{"formula": "MgAlInS4", "sg": "Imma, no. 74", "xc": "PBE", "D_calc [g cm⁻³]": 3.311, "mean NN distance [Å]": 2.480, "lattice parameter along the a axis [Å]": 7.380, "b-axis lattice constant [Å]": 7.529, "lattice parameter c [Å]": 10.63, "average distance from In to its 6 nearest neighbors [Å]": 2.621}
{"formula": "TiNbO4", "sg": "I-4m2, no. 119", "case": "(100) face, 7.9 Å thick layer", "xc": "PBE", "remark": "doubtful", "D(E) averaged from about 0.2 eV below to about 0.2 eV above E_F [states/eV per atom]": 0.277}
{"formula": "MoSeTe", "sg": "R3m, no. 160", "case": "free-standing 2D crystal, number of layers: 2", "xc": "PBEsol", "remark": "doubtful", "valence band maximum below the vacuum level [eV]": 5.41}
{"formula": "Ti2Mo3", "sg": "C2/m, no. 12", "case": "(100) face, 19.0 Å thick layer", "xc": "LDA", "remark": "doubtful: it includes the strain energy of another functional's geometry", "surface energy γ [J m-2]": 2.59}
{"formula": "TiCrC2", "sg": "R-3m", "xc": "PBEsol", "lattice parameter along the a axis [Å]": 2.930, "lattice parameter c [Å]": 14.43, "D_calc [g cm⁻³]": 5.753, "mean NN distance [Å]": 2.057, "average distance from Cr to its 6 nearest neighbors [Å]": 2.039}
{"formula": "TiSi", "sg": "Cmmm", "case": "W substituting for Ti, 1 in 16", "xc": "r2SCAN", "lattice parameter along the a axis [Å]": 3.595, "b-axis lattice constant [Å]": 4.217, "lattice parameter c [Å]": 3.797, "⟨d⟩ from the doped site to its 12 NNs [Å]": 2.735, "lattice volume change on a per-atom basis [%]": 0.034}
{"formula": "AuInSn", "sg": "C2/m, no. 12", "xc": "r2SCAN", "ΔE_f [eV/atom]": -0.09}
{"formula": "WMoSi4", "sg": "Cmmm", "case": "(010) surface, 3.9 Å film", "xc": "PBEsol", "WF [eV]": 4.49}
{"formula": "AlGa5P6", "sg": "Cm, no. 8", "xc": "PBE", "atomic volume [Å³ per atom]": 20.8}
{"formula": "CoAg", "sg": "P-6m2, no. 187", "case": "(11-20) face, 9.3 Å thick layer", "xc": "PBEsol", "mean NN distance [Å]": 2.448, "slab thickness d between the centres of the outermost atoms [Å]": 8.482, "minimum atomic pair distance r_min [Å]": 2.214}
{"formula": "ordered GaP0.5Sb0.5", "sg": "P-4m2, no. 115", "case": "Sn dopant on a Sb site, x_Sn = 12.5%", "xc": "PBE", "lattice parameter along the a axis [Å]": 4.126, "lattice parameter c [Å]": 5.906, "⟨d⟩ from the doped site to its 4 NNs [Å]": 2.602, "lattice volume change on a per-atom basis [%]": -0.104}
{"formula": "cadmium selenide (CdSe)", "case": "(10-10) thin film, thickness ~11 Å, S replacing the outermost Se atoms", "xc": "PBE", "electron affinity [eV]": 4.56}
{"formula": "calcium fluoride (CaF2)", "sg": "Fm-3m, no. 225", "case": "S dopant on a F site, 1 out of 32", "xc": "SevenNet-l3i5 (machine-learned potential)", "substitution energy E_sub [eV]": 6.37}
{"formula": "LiCu3", "sg": "I4/mmm, no. 139", "case": "(100) face, 7.3 Å thick layer", "xc": "PBE", "mean NN distance [Å]": 2.500, "slab thickness d between the centres of the outermost atoms [Å]": 6.012, "minimum atomic pair distance r_min [Å]": 2.450}
{"formula": "indium monosulfide (InS)", "sg": "P63/mmc, no. 194", "case": "free-standing 2D crystal, 1L", "xc": "HSE06@PBE", "calculated bandgap [eV]": 2.67, "measured": "bulk InS (orthorhombic, Pnnm): band gap 2.11 eV (single crystal, 10 K, optical absorption)"}
{"formula": "ZrRuN2", "sg": "R-3m, no. 166", "xc": "PBEsol", "ΔE_f [eV/atom]": -0.91}